Simulation summary

| Compound | Space group | Case | Theory | Remark | Result | measured |
|---|---|---|---|---|---|---|
| La8LuSc5Al2O24 | P-1 | - | r²SCAN | - | mean atomic volume 12.9 Å3/atom | - |
| Bi2FeScO6 | P21 | - | r2SCAN+U | - | maximum atomic magnetic moment μ_max 3.93 μB; magnetic polarization J 0.00 T; E(lowest non-FM order) − E(FM) -46 meV per magnetic atom | - |
| V6CoGa | F4132 | - | r²SCAN | the magnetic order is undecided | maximum atomic magnetic moment μ_max 0.72 μB; magnetic polarization J 0.00 T; modulus of the electron spin polarization P(EF) 0.00 %; E(lowest non-FM order) − E(FM) -2 meV per magnetic atom | - |
| LiPtIn2 | Fm-3m | - | r2SCAN+rVV10 | - | shear modulus G 35 GPa; elastic modulus 96 GPa | - |
| NaLiBa2B2S6 | P21/c | - | HSE06 | - | mean atomic volume 24.4 Å3/atom | - |
| SrO2 (strontium dioxide) | Immm | - | r²SCAN | - | calculated density 4.35 g cm⁻³; E_hull (compound itself excluded from the hull) 23 meV/atom; E_coh 4.57 eV per atom | SrO2 (tetragonal, I4/mmm): density = 4.78 g/cm³ (298 K) |
| Zn2In2RhVO9 | Cmcm | - | r²SCAN | - | mean atomic volume 11.4 Å3/atom | - |
| TmCuAsO | P4/nmm | - | r²SCAN | 4f levels left out | computed band gap Eg 0.00 eV | - |
| Ta3W2B12 | P6/mmm | - | r²SCAN | - | bulk modulus K 306 GPa | - |
| Chevrel MgMo6S8 | - | - | r²SCAN | - | mean atomic volume 18.2 Å3/atom | - |
| Mg2CuIn | P4/mmm | spin-orbit: if heavy | phonons alone in r2SCAN, at 300 K | - | phonon-limited electrical resistivity at 300 K (r2SCAN, including any spin-orbit correction) 7.07 μΩ·cm; conduction-electron mean free path at 300 K calculated with r2SCAN plus any correction for spin-orbit interaction 14.7 nm | - |
| ZrIBr | Pnnm | - | r²SCAN | - | shear modulus G 14 GPa; elastic modulus 34 GPa | - |
| ferroelectric lithium metaniobate | - | - | r²SCAN | - | frequency of the highest optical mode at q = 0 neglecting LO–TO splitting 889 cm^-1; Raman scattering efficiency of the strongest peak in the 120–400 cm⁻¹ range 908.2 10⁻⁹ per cm and steradian; peak area of the strongest Raman mode in the 120–400 cm⁻¹ region normalized to the area of the entire spectrum 17 %; total Raman scattering efficiency in the 120–400 cm⁻¹ range (excluding LO modes) 3433.7 10⁻⁹ per cm and steradian | LiNbO3 (R-3): highest zone-centre phonon = 738 cm⁻¹ (powder, Raman scattering) |
| TiVB2 | Amm2 | - | r²SCAN | - | intrinsic resistivity at 300 K 13.9 μΩ·cm | - |
| LiNbO3-type zinc metatitanate | R3c | - | MPB, on r2SCAN+rVV10 with the gap of HSE06 | - | minimum waveguide pitch (two guides, λ = 633 nm) 837 nm | - |
| CaCdSeS | R3m | - | r2SCAN with the gap of HSE06, with independent particles | - | largest principal value of the long-wavelength refractive index n∞ 2.48; single-oscillator energy E0 6.2 eV | - |
| CuAu-ordered InGaP2 | P-4m2 | - | HSE06 | - | formation enthalpy -0.40 eV per atom | - |
| Ca2ScN2 | P-3m1 | - | r²SCAN | - | calculated density 2.84 g cm⁻³; E_hull (compound itself excluded from the hull) 85 meV/atom; E_coh 4.88 eV per atom; D(EF) 0.13 per eV per atom | - |
| Hf3ON | Fddd | - | PBEsol | - | net magnetic moment μ 0.00 Bohr magnetons per atom | - |
| Cs2TiO3 (cesium metatitanate) | Cmce | - | r2SCAN+U | with a line 82% as strong at 752 cm⁻¹ | frequency ω of the phonon with the highest infrared intensity 650 cm^-1 | - |
| Ga2GeO5 | C2/m | temperature: 300 | HSE06 | - | κL,c (300 K, BTE, HSE06) 10.93 W m-1 K-1 | - |
| CdV4O9 | P4/n | temperature: 300 | Boltzmann equation in PET-OMat, on a structure that the potential relaxed and DFT didn't | - | Tr(κL)/3 at 300 K (BTE, ML interatomic potential) 2.57 W m-1 K-1; lattice thermal conductivity (LTC) along the highest-LTC direction, MLFF-based BTE, 300 K 2.94 W m-1 K-1; lowest directional lattice thermal conductivity at 300 K from the Boltzmann transport equation with a machine-learning interatomic potential 1.83 W m-1 K-1; MLIP-based Boltzmann-transport lattice thermal conductivity anisotropy (highest/lowest direction) at 300 K 1.61; average isotopically pure lattice thermal conductivity at 300 K (BTE, machine-learning potential) 2.58 W m-1 K-1; average phonon broadening relative to mode frequency at 300 K from the BTE with a machine-learning force field 2.37 % | - |
| ZrSn2O6(210) surface | P42/mnm | - | r²SCAN | - | surface energy σ 1.53 J m-2 | - |
| AgMgF5 | C2/c | - | r²SCAN | - | calculated density 4.04 g cm⁻³; E_hull (compound itself excluded from the hull) 19 meV/atom; E_coh 3.57 eV per atom | - |